DFT results

We ran HISS on a (010)-oriented surface of AgAuS$_{2}$ in C2/m, #12 (7.2 Å film) (remark: doubtful: it includes the strain energy of another functional's geometry) and found that its surface energy is 1.23 J/m2. We ran HSE06 on the (100) surface of Au3InSb2 in I4/mmm (5.9 Å film) (remark: doubtful: it includes the strain energy of another functional's geometry) and found that its surface energy is 0.56 J/m2. When Ta substituting for Nb in SnNb2O6 in C2/c (1 in 8) is calculated with HSE06, the theoretical widest gap near the Fermi level is 2.689 eV and the theoretical gap between filled and empty levels is 2.689 eV. Measurements on undoped SnNb2O6 (C2/c) find a band gap of 2.4 eV. We ran PBEsol on a Mg$_\text{Mn}$ center in MnFe$_{2}$Al in I4/mmm, #139 (1 in 8) (remark: doubtful: the moment doesn't fit the electron count, so bands are partly filled on this k-mesh) and found that its net spin moment of the cell is 0.617 μB and its largest spin moment on one atom is 2.174 μB.